| Formula | Symmetry | System | Method | Vacuum work function [eV] | experiment |
|---|---|---|---|---|---|
| Nb10Si6C | P-31m, #162 | (0001) face, a half-occupied layer of Nb termination above Nb3Si3 | r2SCAN meta-GGA | 3.44 | - |
| quadruple perovskite SrCu3Fe4O12 | Im-3, #204 | (211) face, O termination above CuFe (out of SrCuFe2) and O | r2SCAN meta-GGA | 5.90 | - |
| YbAg | Pm-3m | (111) surface, ending in half a plane of Ag over Yb | r2SCAN meta-GGA | 3.02 | - |
| half-Heusler HoAuPb | - | (100) face, a half-occupied layer of Au termination above HoPb | r2SCAN meta-GGA | 3.66 | - |
| Pd5InSe | P4/mmm, #123 | (101) face, Pd termination above Pd and InSe | r2SCAN meta-GGA | 4.52 | - |
| CoRu3 | P-6m2, #187 | (10-10) face, CoRu termination above 2 Ru | r2SCAN meta-GGA | 4.89 | - |
| TaNbInC | P-6m2, #187 | (0001) face, In termination above Ta | r2SCAN meta-GGA | 4.17 | - |
| 1T-TaS2 | P-3m1 | (0001) surface, ending in S over Ta | r2SCAN+rVV10 | 5.20 | TaS2 (P-3m1): work function 5.2 eV |
| ScVP | P4/nmm, #129 | (001) face, Sc termination above P | r2SCAN meta-GGA | 2.91 | - |
| perovskite-type YRh3B | - | (110) face, a half-occupied layer of Rh termination above YRhB | r2SCAN meta-GGA | 4.01 | - |
| Gd8Sn3O8 | C2/m, #12 | (001) face, a half-occupied layer of Sn termination above O | r2SCAN meta-GGA | 3.12 | - |
| VAl10 | Fd-3m, #227 | (110) face, 2 Al termination above 2 Al (out of 5 Al) and VAl5 | r2SCAN meta-GGA | 4.54 | - |
| Pr3AlN | Pm-3m, #221 | (111) face, Pr3Al termination above N | r2SCAN+rVV10 | 3.30 | - |
| La2Pd3ZnSn4 | P-4m2, #115 | (112) face, PdSn termination above La2PdZnSn2 | r2SCAN meta-GGA | 4.06 | - |
| In5S7 | C2/m, #12 | (001) face, S termination above In | r2SCAN meta-GGA | 4.56 | - |
| tungsten aluminum boride MAB phase | - | (100) face, WAlB termination above WAlB | r2SCAN meta-GGA | 4.80 | - |
| La2MnPt3Si4 | P-4m2, #115 | (001) face, a half-occupied layer of La termination above Si | r2SCAN meta-GGA | 2.06 | - |
| WNiP | P-62m, #189 | (11-21) face, 2 P termination above 2 W | r2SCAN meta-GGA | 4.48 | - |
| delta-Ni5Ga3 | - | (010) face, Ni3Ga termination above Ga | r2SCAN meta-GGA | 4.64 | - |
| CrTi2S6 | C2/m | (40-1) surface, ending in S over Cr | r2SCAN+rVV10 | 6.11 | - |
| Mg2Rh | I4/mmm | (103) surface, ending in Mg over Rh | r2SCAN meta-GGA | 3.70 | - |
| TiRuRhGa | F-43m | (111) surface, ending in half a plane of Rh over Ga | r2SCAN meta-GGA | 4.75 | - |
| NdPd2Si2 | I4/mmm, #139 | (001) face, a half-occupied layer of Nd termination above Si | r2SCAN meta-GGA | 2.53 | - |
| MnFe3Si4 | R3, #146 | (11-20) face, a half-occupied layer of Si termination above Si and MnSi | r2SCAN meta-GGA | 4.81 | - |
| Cu2Cr3TaS8 | R-3m, #166 | (01-12) face, a half-occupied layer of Cu termination above Cr2S4 | r2SCAN meta-GGA | 5.43 | - |
| AgPtTeO6 | C2/c, #15 | (110) face, PtO (out of PtTeO2) termination above a half-occupied layer of O, a half-occupied layer of O, TeO (out of PtTeO2) and O | r2SCAN meta-GGA | 6.26 | - |
| Pb2Bi2Te5 | P-3m1, #164 | (10-11) face, Te termination above Te and Pb | r2SCAN+rVV10 | 4.38 | - |
| MgHf2Zn3 | P4/mmm, #123 | (100) face, a half-occupied layer of Zn termination above MgHf2 | r2SCAN meta-GGA | 3.97 | - |
| cubic antiperovskite Sr3SnO | - | (111) face, O termination above Sr3Sn | r2SCAN+rVV10 | 3.69 | - |
| TiNiCuIn | F-43m, #216 | (100) face, a half-occupied layer of NiCu termination above TiIn | r2SCAN meta-GGA | 4.44 | - |
| Hf4ZrN5 | I4/m | (110) surface, ending in half a plane of ZrN over HfN | r2SCAN meta-GGA | 2.74 | - |
| Gd3Zn11 | Immm | (100) surface, ending in Gd3Zn11 over Gd3Zn11 | r2SCAN meta-GGA | 4.12 | - |